Within PBEsol+DMFT, neutral Ti_{Nb} in Y2TiNbSi2 (space group P-4m2) (24-atom cell) is found to have a long-time d-shell moment in the paramagnet (maximum over sites) of 0.394 Bohr magnetons and a largest equal-time local magnetic moment of any d shell of 1.755 Bohr magnetons.

Within LDA, a (100)-oriented Y2Mo2Ge2C surface (space group C2/m) (9.2 Å film) is found to have a WF of 3.8 eV.

Within r²SCAN+D3(BJ)-ATM+SOC, a (11-20)-oriented Pt2AuZn7 surface (space group P3m1) (4.3 Å film) (remark: doubtful) is found to have a DOS within ~0.2 eV of E_F of 0.338 states/eV per atom.

a (110)-oriented IrNiCu2 surface (space group P4mm) (3.7 Å film) was studied in HSE06, where its WF equals 4.8 eV.

Within r2SCAN, a (110)-oriented Pt5Pd surface (space group P4/mmm) (3.9 Å film) is found to have an average distance from each atom to its closest neighbor of 2.697 Å, a slab thickness between the outermost nuclei of 1.968 Å and a shortest interatomic contact of 2.661 Å.

The (11-20) surface of Al5As3Sb2 (space group R3m) (6.2 Å film) was studied in HISS+SOC, where its VBM depth below vacuum equals 5.7 eV.

Within HSE06, a (10-10)-oriented YbZnPb surface (space group P63mc) (12.2 Å film) is found to have a WF of 4.2 eV.

hexagonal close-packed Al was studied in PBEsol, where its DOS within ~0.4 eV of E_F equals 0.410 states/eV per atom.

Within HSE06, a (100)-oriented Pb4SnS5 surface (space group I4/m) (4.6 Å film) is found to have a CBM depth below vacuum of 3.8 eV.

MgZr3 (space group Pmmn) was studied in LDA, where its lowest zone-center optical phonon frequency (negative if imaginary) equals 63.05 cm^-1.

Neutral v_{Na} (site 2 of 2) in Na2PbMnBr6 (space group R3) (30-atom cell) was studied in PBEsol, where its total spin moment per cell equals 14 Bohr magnetons and its maximum atom-resolved spin moment equals 4.421 Bohr magnetons.

Within r²SCAN+rVV10, a (001)-oriented monoclinic Y2O3 surface (space group C2/m) (14.0 Å film) is found to have a CBM depth below vacuum of 1.4 eV. Experiment gives Y2O3 (Ia-3) an electron affinity of 1.84 eV.

Within r2SCAN, Cd4STe3 (space group Pmn21) is found to have a cell length a of 9.025 Å, a b-axis length of 7.806 Å and a unit-cell parameter c of 7.387 Å.

A neutral Pd vacancy (site 1 of 3) in Sr2MgPd4Sb3 (space group P-4m2) (30-atom cell, from the pure elements) was studied in OFR2 (remark: doubtful: it includes the strain energy of another functional's geometry), where its formation energy equals 1.1 eV.

MgYPd4Sn2 (space group R-3m) was studied in MACE-MPA-0 (machine-learned potential) (remark: without LO-TO splitting), where its highest phonon wavenumber at q = 0 (without LO–TO splitting) equals 252 cm^-1.

A two-dimensional crystal of Sb2S3 (space group P21/c) (4 layers) was studied in rVV10, where its CBM depth below vacuum equals 4.3 eV.

The (0001) surface of UPt3 (space group P63/mmc) (9.9 Å film) was studied in PET-OMat-S (machine-learned potential), where its surface energy equals 1.2 J/m^2.

Within PBEsol, a (001)-oriented Mn4GeS8 surface (space group F-43m) (9.3 Å film) is found to have a surface energy of 0.3 J/m^2.

Fr2MgSe2 (space group Ibam) was studied in r2SCAN, where its formation enthalpy equals -1.4 eV atom⁻¹.

a (10-11)-oriented CaMg3 surface (space group P63/mmc) (11.8 Å film) was studied in PBEsol, where its surface energy equals 0.7 J/m^2.

Within r²SCAN+SOC, Hf substituting for In in Nb3In (space group Pm-3n) (1 in 8) (remark: doubtful: it includes the strain energy of another functional's geometry) is found to have a substitutional energy of -0.1 eV.

Within PBEsol, a (010)-oriented ScIrO4 surface (space group P21/c) (7.6 Å film) is found to have a surface energy of 1.6 J/m^2.

Within PBEsol, kesterite Cu2ZnGeSe4 is found to have an atomic volume of 21 Å³ per atom. Experimentally, Cu2ZnGeSe4 (I-42m) has a volume of 21.73 Å³/atom (diffraction).

Within SCAN+rVV10, a (110)-oriented MgY2Sc surface (space group P4mm) (7.4 Å film) is found to have a DOS within ~0.2 eV of E_F of 1.981 states/eV per atom.

MgNb2Ir3 (space group P4/mmm) was studied in PET-OMAD-S (machine-learned potential), where its formation enthalpy equals -0.5 eV atom⁻¹.

Within HISS, a slab model of the (100) surface of BaAgSb (about 7 Å thick (on the ordered crystal's own axes)) is found to have a WF of 3.4 eV.

Within PBEsol, a (10-10)-oriented BaPt2In surface (space group P63/mmc) (8.0 Å film) is found to have a surface energy of 1.3 J/m^2.

a (100)-oriented Ga2STe2 surface (space group Imm2) (12.3 Å film) was studied in PET-OMAD-S (machine-learned potential), where its surface energy equals 0.3 J/m^2.

a (110)-oriented VPd2Cu surface (space group P4/mmm) (5.8 Å film) was studied in LDA, where its WF equals 4.8 eV.

Within r²SCAN+D3(BJ)-ATM, Ag_{Sr} in α-SrTa2O6 (1 in 4) is found to have a total spin moment per cell of 1 Bohr magnetons and a maximum atom-resolved spin moment of 0.426 Bohr magnetons.

Within SOGGA, La3Rh18Ga2Si10 (space group C2) (close pair) is found to have a DOS within ~0.4 eV of E_F of 0.392 states/eV per atom.

Within r2SCAN, a neutral O vacancy in LiAc2FeO6 (space group Fm-3m) (40-atom cell) (remark: not the ground state) is found to have an average outward movement of the atoms coordinating the defect site of 0.082 Å and a maximum atomic displacement in the host lattice of 0.209 Å.